rhombohedral YNi₂In [#166]; DFT (r2SCAN); mass density 7.423 g/cm3; average distance from each atom to its closest neighbor 2.615 Å; a-axis length 4.391 Å; lattice constant c 12.90 Å; average In-site bond length (6 nearest neighbors) 2.591 Å
NbMo [Fd-3m], on the lattice of VMo; DFT (PBEsol); λep 0.302; mean free path of electrons at 300 K 17.20 nm
InTiZnGa [Pmmm]; DFT (PBEsol); bulk resistivity at room temperature 9 uOhm cm
monoclinic Sn₃Ge₂Si₇ [#8]; hybrid DFT (HSE06); atomic volume 24 A^3/atom
cubic Laves phase TaCo₂; hybrid DFT (HSE06) (remark: doubtful); atomic volume 14 A^3/atom [expt.: volume = 12.59 Å³/atom (diffraction)]
tetragonal Sc₄SiSe₃ [#139], uniaxial strain ∥ [100]: +2%; DFT (PBEsol); DOS within ~0.2 eV of EF 0.415 states/eV per atom; ΔE vs. the undeformed cell 4.798 meV atom⁻¹; applied uniaxial stress (σ > 0 for tension) 3.715 GPa
rhombohedral Al₅N₂P₂As [#160], -3% strain along [11̄00], no Poisson relaxation; hybrid DFT (HSE06); calculated band-gap energy 0.0 eV
trigonal ordered Sc₀.₅Al₀.₅N [#156], (112̄0) biaxial strain, ε = +1%; RS-DDH; calculated Eg (direct) 4.537 eV
tetragonal Nb₂Ge [#129]; hybrid DFT (HSE06); calculated band-gap energy 0.0 eV [expt.: Nb2Ge (phase not stated): band gap = 0 eV (a metal, no gap)]
alpha-silver gallium oxide [#166]; DFT (PBEsol); lowest photon energy hν with α ≥ 10 μm⁻¹ 2.859 eV; spectral reflectance at 589 nm 22.58 %; refractive index at 589 nm 2.811; 589 nm extinction coefficient 0.015; refractive index at 193 nm 1.297; 193 nm extinction coefficient 0.690
hexagonal BaNiGa [#194]; DFT (r2SCAN); ρ × λ parallel to the c axis 19.54 10⁻¹⁶ Ω m²
monoclinic Sr₄P₃N [#8]; DFT (r2SCAN); DOS within ~0.4 eV of EF 0.455 states/eV per atom; highest zone-center phonon frequency of the computed cell 998.7 cm⁻¹
ScNbO4 [Pnc2]; DFT (PBEsol) (remark: doubtful); hole conductivity effective mass (directional harmonic mean) 2.771 m_e
monoclinic C₃IN [#11], lattice fixed to that of C₃BrN; r2SCAN+D3(BJ) (remark: without LO-TO splitting); top zone-centre optical mode 2308 cm⁻¹
rhombohedral Y₆WO₁₂ [#148], uniaxial strain ∥ [0001]: -1.2%; DD-RSH-CAM; calculated Eg (direct) 6.066 eV
trigonal Cd₄HgZnS₆ [#156]; hybrid DFT (HSE06); mass density 5.098 g/cm3; average distance from each atom to its closest neighbor 2.499 Å; a-axis length 4.113 Å; lattice constant c 20.19 Å; average S-site bond length (4 nearest neighbors) 2.521 Å
orthorhombic VWCN [#38]; DFT (r2SCAN); atomic volume 10 A^3/atom
TiMo [Fd-3m]; DFT (PBEsol); bulk resistivity at room temperature 25 uOhm cm
trigonal LaAuZnSb₂ [#156]; PET-OMat-S (machine-learned potential); second-order elastic constant C44 20.31 GPa; Poisson's ratio (Voigt–Reuss–Hill average) 0.295; longitudinal sound velocity vl (polycrystalline) 3.301 km s⁻¹; polycrystalline shear wave velocity 1.781 km s⁻¹; elastic Debye temperature θD 193.8 K
trigonal MgScTi [#156]; HSE12 (remark: without LO-TO splitting); top zone-centre optical mode 264 cm⁻¹
Al [R-3m]; DFT (r2SCAN); DOS within ~0.4 eV of EF 0.209 states/eV per atom; highest zone-center phonon frequency of the computed cell 431.1 cm⁻¹
Cu2GaAlSe4 [I-4]; DFT (PBEsol); atomic volume 21 A^3/atom
tetragonal LiAgIn₂Te₄ [#82]; DFT (PBEsol); formation energy from the elements -0.4 eV atom⁻¹
tetragonal Ba₂SbZnN [#123]; DFT (r2SCAN); G_Hill 26.27 GPa; aggregate Young's modulus Y (VRH) 65.57 GPa; second-order elastic constant C11 86.93 GPa; second-order elastic constant C12 13.91 GPa; second-order elastic constant C13 23.14 GPa; second-order elastic constant C33 98.16 GPa